When samarium monoaluminate perovskite is calculated with vdW-DF2 (remark: 4f levels left out), the calculated direct gap E_g^dir is 4.81 eV.

As measured, NiTa2O6 (P42/mnm) has an ordered moment of 1.93 μB (for Ni, at 2 K, by neutron diffraction, on a powder). When NiTa2O6 (space group P42/mnm) is calculated with MS2, the m_spin(Ni) is 1.64 μB.

When RbCoF3 (Pm-3m) is measured, the static permittivity is 6.14 (capacitance at 100 kHz). We ran RPBE on cubic rubidium cobalt trifluoride (RbCoF₃) (space group Pm3̄m, #221) and found that its ε_s is 10.2.

In the lab, Ag2MoO4 (Fd-3m) shows an optical gap of 3.38 eV (the highest of five samples, the lowest being 3.30 eV, at an unstated temperature, by diffuse reflectance, on a powder). When β-silver orthomolybdate (structure from r2SCAN relaxation) is calculated with r2SCAN with spin-orbit coupling, the calculated direct gap E_g^dir is 2.34 eV.

When monoclinic Ba₂RbP₅O₁₅ (space group Pc, #7) is calculated with PBEsol, the calculated bandgap energy is 5.28 eV.

When hexagonal ZnBa₃Sb₂O₉ (space group P6₃/mmc, #194) is calculated with B3LYP, the calculated bandgap energy is 4.10 eV.

We ran PBE+D3 on Nb2SnC MAX phase (space group P63/mmc) and found that its formation enthalpy is -0.49 eV per atom.

As measured, NaAl11O17 (P63/mmc) has a band gap of 6.0 eV (β-alumina). We ran HSE06+D3 on beta-alumina (NaAl₁₁O₁₇) and found that its calculated direct gap E_g^dir is 6.60 eV.

Measurements on Si2ON2 (Cmc21) find a volume of 11.82 Å³/atom (diffraction). We ran revPBE on sinoite (disilicon dinitride oxide) and found that its cell volume per atom is 12.3 Å³/atom.

When BaMn2Sb2 (space group I4/mmm) is calculated with PBE+D3 (remark: D3 may have made this false), the cell volume per atom is 26.0 Å³/atom.

When cubic Os₂CsO₆ (space group Fd3̄m, #227) is calculated with BEEF-vdW, the formation enthalpy is -1.22 eV per atom.

When Ba6SbB3S12 (P21/c) is measured, the volume is 25.59 Å³/atom (293 K, diffraction). When Ba6SbB3S12 (space group P21/c) is calculated with BLYP (remark: it relaxed far from the starting structure), the cell volume per atom is 28.6 Å³/atom.